Calculated properties

Compound & Symmetry & Case & Method & Remark & Result & measured \\
\hline
trigonal Se & P3221 & - & PBEsol+D3(BJ) & - & volume per atom 22.4 Å^3/atom & volume = 26.10 Å³/atom (diffraction) \\
cubic SrCd3O4 & #221 & at the lattice parameters of SrEu3O4 & PBE & - & bulk modulus B 56 GPa & - \\
orthorhombic Ta2O5 & #65 & +1% (100) biaxial strain, out-of-plane dimension fixed & r2SCAN+rVV10 & doubtful & electron effective mass 0.43 m_e & - \\
tetragonal ordered HgSe0.5Te0.5 & #115 & at the lattice parameters of Cd2SeTe & PBEsol & - & nearest-neighbor distance averaged over all atoms 2.690 Å; ⟨d_NN⟩ (Hg site, 4-fold coordination) 2.717 Å & - \\
Sc2Ge2Te5 & P-3m1 & -0.5% uniaxial strain along [11-20] & rev-vdW-DF2 & - & strain averaged over the two transverse directions 0.115 % & - \\
hexagonal AlVTe4 & #187 & at the lattice parameters of GaVTe4 & LDA & - & magnetization M 0.13 μ_B/atom & - \\
monoclinic ordered In0.5Ga0.5P0.5As0.5 & #6 & +1.5% biaxial strain parallel to (100) & r²SCAN & - & energy difference ΔE with respect to the unstrained lattice 5.028 meV atom⁻¹; average in-plane stress (tensile positive) 2.200 GPa & - \\
tetragonal Ba2TiSnO6 & #123 & - & PBE & - & bulk modulus B 148 GPa & - \\